| Crystal | Space group | Functional | Remark | Result | observed |
|---|---|---|---|---|---|
| ErFeO3 | Pnma | DFT (LDA) | 4f moments left out | spin moment of Fe 0.80 μB | ordered moment 4.62 μB (for Fe, 43 K, neutron powder diffraction) |
| calcite-type ferric borate | - | DFT (r2SCAN) | - | spin moment of Fe 3.94 μB | ordered moment 4.7 μB (for Fe, 77 K) |
| tetragonal Fe2Ge3 | P-4c2, tetragonal | MS2 | - | spin moment of Fe 1.11 μB | - |
| trigonal rubidium iron molybdate | P-3m1, trigonal | r2SCAN+D3 | D3 may have made this false | spin moment of Fe 3.95 μB | RbFeMo2O8 (P-3): ordered moment 3.9 μB (for Fe, 2 K, neutron diffraction) |
| CuFeSe2 | P-42m | optB88-vdW | - | spin moment of Fe 2.71 μB | - |
| M-type hexaferrite strontium ferrite | - | BLYP | - | spin moment of Fe 3.40 μB; spin moment of O 0.39 μB | - |
| orthorhombic Fe3Al2Si4 | Cmcm, orthorhombic | PBE0 | - | spin moment of Fe 1.09 μB | - |
| orthorhombic PbFeO(BO3) | Pnma, orthorhombic | r2SCAN+D3 | - | spin moment of Fe 3.82 μB | - |